Calculated properties

crystal & space group & case & measured & functional & remark & result \\
\hline
TaVN2 & P3m1 & - & - & GGA-PBE & - & density of states within about 0.2 eV of the Fermi level 0.433 states/eV per atom; mean Fermi velocity 2.548 10⁵ m/s; Drude plasma energy (mean over directions) 2.693 eV; Drude plasma energy (in the basal plane) 2.486 eV; Drude plasma energy (along c) 3.065 eV; resistivity times mean free path, ρλ (mean over directions) 24.77 10⁻¹⁶ Ω m² \\
Ni$_2$OSe & #123 & external pressure of 5 GPa & - & GGA-PBE & - & density of states within about 0.2 eV of the Fermi level 0.809 states/eV per atom; mean Fermi velocity 4.455 10⁵ m/s; spin polarisation near the Fermi level -17.13 %; largest spin moment on one atom 0.843 μB \\
IIn$_2$P & #187 & - & - & GGA-PBEsol & - & hole mass (harmonic mean over directions) 5.192 m_e \\
F$_3$N$_3$Ni$_2$Ti$_2$ & #146 & - & - & GGA-PBEsol & - & net moment 0.0 μB/atom \\
alpha-Zr & #194 & ε$_{biax}$ = +3% in the (10$\bar{1}$0) plane, all other strains zero & - & GGA-PBE & - & density of states within about 0.2 eV of the Fermi level 1.108 states/eV per atom; mean Fermi velocity 3.099 10⁵ m/s; energy relative to the unstrained cell 27.39 meV/atom; mean in-plane stress, positive in tension 5.917 GPa \\
Hf4TiN5 & C2/m & +4.5% shear strain between [010] and [001] & - & GGA-PBE & - & density of states within about 0.2 eV of the Fermi level 0.350 states/eV per atom; energy relative to the unstrained cell 13.58 meV/atom; shear stress 8.550 GPa \\
ordered GeS$_{1.75}$Se$_{0.25}$ & #156 & ε$_{biax}$ = +3% in the (0001) plane, all other strains zero & - & PBE+D3(BJ) & - & energy relative to the unstrained cell 18.29 meV/atom; mean in-plane stress, positive in tension 4.791 GPa \\
Ba$_2$O$_9$SrTi$_3$ & #156 & - & - & GGA-PBE & - & volume 13 Å³/atom \\
AsCd$_2$PTe$_6$ & #8 & -0.75% strain applied along the [010] axis & - & PBE+D3(BJ) & - & longest distance from Te to its first shell of neighbours 2.575 Å \\
SnSi3O8 & C2/m & - & - & r2SCAN meta-GGA & - & density 5.216 g/cm³; mean distance to the nearest neighbour 1.804 Å; lattice constant a 8.560 Å; lattice constant b 5.666 Å; lattice constant c 4.347 Å; β of the conventional cell 91.71 ° \\
CN$_2$NbTa$_2$ & #187 & - & - & PET-OMAD-S (machine-learned potential) & - & shear modulus (Hill average) 174.2 GPa; Young's modulus (Hill average) 436.5 GPa; elastic constant C11 500.1 GPa; elastic constant C12 167.9 GPa; elastic constant C13 169.0 GPa; elastic constant C33 660.9 GPa \\
CdHgO$_7$V$_2$ & #5 & - & - & SevenNet-l3i5 (machine-learned potential) & - & volume 15 Å³/atom \\
ordered In$_{0.75}$Ga$_{0.25}$Sb & #25 & - & - & GGA-PBEsol & - & energy of formation -0.1 eV/atom \\
Ge$_2$Ni$_3$PdSi$_2$ & #6 & external pressure of 3 GPa & - & DFT-LDA & - & volume 13 Å³/atom \\
Gd$_2$In$_4$O$_{15}$Sr$_6$ & #5 & - & - & PBE+U & - & net moment 0.5 μB/atom \\
CrS$_4$V & #65 & - & - & GGA-PBE & - & energy of formation -0.6 eV/atom \\
CaRh2P2 & I4/mmm & - & a = 4.018, c = 9.655 Å (ThCr2Si2-type collapsed tetragonal, single crystal, X-ray diffraction) & GGA-PBE & - & density 6.442 g/cm³; mean distance to the nearest neighbour 2.479 Å; lattice constant a 4.038 Å; lattice constant c 9.732 Å; mean distance from the Ca site to its 20 nearest neighbours 3.271 Å \\
Fe$_2$GaN$_3$ & #44 & biaxial ε$_∥$ = -1.2%, (100) plane & - & r2SCAN meta-GGA & - & computed band gap 0.0 eV \\
AgAu$_3$In$_2$ & #12 & external pressure of 6 GPa & - & GGA-PBEsol & - & density of states within about 0.2 eV of the Fermi level 0.274 states/eV per atom \\
Sc₂Nb₂AuCu & #8 & biaxial ε∥ = -1.5%, (001) plane & - & GGA-PBEsol & - & volume 18 Å³/atom \\
Se$_2$Zr & #164 & -4.5% strain applied along the [11$\bar{2}$0] axis & - & DFT-LDA & without LO-TO splitting & top optical phonon 260 cm-1 \\
Al$_2$BiO$_6$Sc & #146 & - & - & PBE0 & doubtful: the step to a band edge, which was taken from another method's bands, may not hold here & computed band gap 5.0 eV \\
ordered Sc$_{0.5}$In$_{0.5}$N & #166 & +2.4% strain applied along the [1$\bar{1}$00] axis & - & GGA-PBE & - & mean transverse strain -0.518 % \\
MnNaO$_3$Sr & #64 & - & - & r2SCAN meta-GGA & - & net moment 0.7 μB/atom \\